Calculated properties

* PbZrO₃ (lead zirconate) (No. 99), (100)-plane biaxial strain: +3.6%: DFT (PBE) cell volume per atom 16 Å³ per atom; vs observed: unstrained PbZrO3 (Pbam): volume = 14.27 Å³/atom (100 K, diffraction)
* CsCl-type AuLi (No. 221), lattice parameters set to AuZn values: BLYP near-Fermi-level density of states (DOS, window half-width ≈ 0.2 eV) 0.215 states/eV per atom, average v_F 10.97 10⁵ m/s, Voigt–Reuss–Hill shear modulus 9.47 GPa, VRH Young's modulus 25.86 GPa, second-order elastic constant C11 35.03 GPa, second-order elastic constant C12 30.39 GPa
* defect chalcopyrite mercury gallium selenide (No. 82), uniaxial [001] strain of +1.5%, laterally clamped: DFT (PBE) average electron effective mass 0.11 m0
* CNbTa (No. 164): MACE-MPA-0 (machine-learned potential) cell volume per atom 14 Å³ per atom
* wurtzite beryllium oxide (No. 186), (0001)-plane biaxial strain: +2.4%: SevenNet-l3i5+D3(BJ) (machine-learned potential) ΔE vs. the undeformed cell 11.82 meV/atom, mean in-plane stress σ_∥ (positive = tensile) 11.03 GPa
* cubic cesium lead bromide, (001)-plane biaxial strain: -0.75%: DFT (LDA) average electron effective mass 0.16 m0
* tetragonal AuCl₃Cs perovskite, uniaxial [001] strain of +1.6%: HSE06@PBE computed band gap 1.1 eV
* As₄OsRu (No. 10), uniaxial [001] strain of -1.5%: PET-MAD-S 1.6 (machine-learned potential) lowest q = 0 optical phonon frequency ν_opt (minus sign if imaginary) 129.5 cm-1
* MgO₄Zn₃ (No. 156), (0001)-plane biaxial strain: -2.4%: PBE+D3(BJ) hole effective mass (harmonic mean over directions) 0.705 m0
* CeNO₄ (No. 63): DFT (PBE) (remark: doubtful) near-Fermi-level density of states (DOS, window half-width ≈ 0.4 eV) 0.765 states/eV per atom, spin polarisation of the electronic states near the Fermi level 83.38 %
* B₄ScV (No. 47): MS2 (remark: doubtful: it includes the strain energy of another functional's geometry) ΔE_f -0.8 eV/atom
* Bi₂In₃K₃ (No. 187): DFT (r2SCAN) ΔE_f -0.2 eV/atom